Computed values

crystal, symmetry, case, method, remark, result, measured
hexagonal BiNa3, P63/mmc, "neutral Na self-interstitial, 24-atom cell", DFT-PBEsol, -, maximum host-atom displacement Δr_max 2.985 Å, -
ordered PdSe1.25S0.75, R3, -, DFT (r2SCAN), -, E_form -0.27 eV atom⁻¹, -
ordered Sr0.5Ca0.5F2, P4/mmm, -, DFT (LDA), -, atomic volume 14.0 Å3/atom, -
FeTaSe4, Cm, "sheet, 2 layers", PBE+D3(BJ), doubtful, cleavage energy E_cl 0.53 J m-2, -
tungsten phosphide WP, P-6m2, "neutral vacancy on the W sublattice, 36-atom cell, P-rich", PET-MAD-S 1.6 (machine-learned potential), -, ΔE_f -0.49 eV, -
2H-TaS2, P63/mmc, "sheet, 3 layers", PBE+D3(BJ), -, work function Φ 5.96 eV, TaS2 (P63/mmc): work function = 5.6 eV
lead tin oxide PbSnO2, P4mm, "2D sheet, 2 layers", rev-vdW-DF2, doubtful, CBM depth below vacuum 4.52 eV, -
ordered Ta0.5Nb0.5N, P321, -, DFT-PBEsol, -, D(E) averaged from about 0.4 eV below to about 0.4 eV above E_F 0.127 states/eV per atom, -
ZrNbCN, P4/mmm, "(110) surface plane, 6.7 Å film", DFT-PBE, -, D(E) averaged from about 0.2 eV below to about 0.2 eV above E_F 0.418 states/eV per atom, -
NiCu2Li intermetallic, P4/mmm, -, DFT-PBEsol, -, D(E) averaged from about 0.4 eV below to about 0.4 eV above E_F 0.448 states/eV per atom, -
ordered HfS0.5Se1.5, P3m1, "neutral S antisite on the Se site (site 3 of 3), 24-atom cell, from the pure elements", PBE+D3(BJ), -, ΔE_f -0.55 eV, -
MgGeO3 ilmenite, -, "(0001) surface plane, 13.8 Å film", HSEsol, -, CBM depth below vacuum 1.62 eV, -